Within GW (G0W0 from r2SCAN), Cs2AuI3Br2 in P-1, no. 2 is found to have a calculated band-gap energy of 0.9 eV.

tetragonal CaTiO3 in I4/mcm (-4.5% biaxial strain in the (001) plane, other dimensions held) was studied in PBEsol, where its calculated band-gap energy equals 2.4 eV. Measurements on unstrained CaTiO3 (Pnma) find a band gap of 3.51 eV (powder, 295 K, UV-vis).